Simulation summary

* CuSe2 (space group Pnnm): PBEsol longest Se–X distance (X = first-shell neighbor) 2.524 Å
* Cd5S2Se2Te (space group I-4m2): PET-OMat-S (machine-learned potential) stiffness matrix element C44 21.95 GPa
* Co5Pt3Si8 (space group Cm): LDA near-Fermi-level density of states (DOS, window half-width ≈ 0.4 eV) 0.310 states/eV per atom
* AlB3N4 (space group Imm2), at 3 GPa: MACE-MPA-0+D3(BJ) (machine-learned potential) volume 9.0 Å³/atom
* TiBaO2Te (space group I4mm), on the lattice of PbTiO2Te: PBE near-Fermi-level density of states (DOS, window half-width ≈ 0.2 eV) 0.266 states/eV per atom
* TlAuSeTe (space group P3m1), at 2 GPa: PBE cell parameter a 4.438 Å, lattice parameter c 7.286 Å, density 8.124 g cm⁻³, mean nearest-neighbour distance 2.676 Å, Tl-site bond length averaged over the 4 nearest neighbours 2.864 Å
* VNbW2S8 (space group Pmm2): vdW-DF-cx volume 17.8 Å³/atom
* GeSi5N8 (space group R-3m): PBE cell parameter a 5.561 Å, lattice parameter c 13.69 Å, density 4.418 g cm⁻³, mean nearest-neighbour distance 1.828 Å, distance from nitrogen to the closest atom in its first coordination shell 1.787 Å, longest N–X distance (X = first-shell neighbor) 1.965 Å
* Al2Ba (space group P4/nmm): PBE (remark: without LO-TO splitting) highest Γ-point phonon frequency 279 cm^-1
* half-Heusler SnAuMg, -1.2% uniaxial strain along [110]: PBEsol density 8.577 g cm⁻³, mean nearest-neighbour distance 2.769 Å, distance from tin to the closest atom in its first coordination shell 2.771 Å, longest Sn–X distance (X = first-shell neighbor) 2.780 Å, average transverse strain 0.374 %
* ZnCa3O4 (space group P-6m2): PBE bulk modulus 89 GPa
* Co2Sr3O5Cl2 (space group I4/mmm), +2% biaxial strain in the (001) plane: PBEsol lattice strain perpendicular to the (001) planes -2.726 %
* Bi2V3Sc3 (space group Amm2), at 0.5 GPa: optB88-vdW (remark: doubtful) volume 20.1 Å³/atom
* β-Si3N4, started as P63/m: PW91 volume 10.7 Å³/atom [lab value: volume 10.39 Å³/atom (150 K, diffraction)]
* high quartz (SiO2), at 5 GPa: PBE+D3(BJ) volume 13.3 Å³/atom [lab value: SiO2 (P6222) at ambient pressure: volume 13.23 Å³/atom (diffraction)]
* Sr3HfSnO7 (space group I4mm), +1.5% biaxial strain in the (001) plane: MACE-MPA-0 (machine-learned potential) elastic strain energy 5.189 meV/atom, direction-averaged in-plane stress σip (positive for tension) 3.620 GPa
* CdS (space group Fm-3m), on the lattice of MnS: PBEsol bulk modulus 249 GPa [lab value: unstrained CdS (P63mc): bulk modulus 62 GPa]
* PtSSe (space group C2/m), -1.5% uniaxial strain along [001]: optB88-vdW (remark: doubtful) near-Fermi-level density of states (DOS, window half-width ≈ 0.2 eV) 0.116 states/eV per atom
* Cd2SeTe (space group P-4m2): PBEsol lowest optical phonon frequency at Γ (imaginary shown as negative) 37.15 cm^-1
* NbBiPb2O6 (space group Pmm2): PBE directionally averaged hole effective mass (harmonic mean) 1.347 m₀
* Si3Ge5 (space group Pm), +2% biaxial strain in the (010) plane: PBE elastic strain energy 8.968 meV/atom, direction-averaged in-plane stress σip (positive for tension) 3.041 GPa
* MnMgTe2 (space group P-4m2): r2SCAN+rVV10 formation energy per atom -0.79 eV atom⁻¹
* Ge5SiP6 (space group Cm), +1.2% uniaxial strain along [100]: PBE+D3(BJ) volume 19.8 Å³/atom
* Cu3TeS3Cl (space group R3m): WC me* 0.57 m₀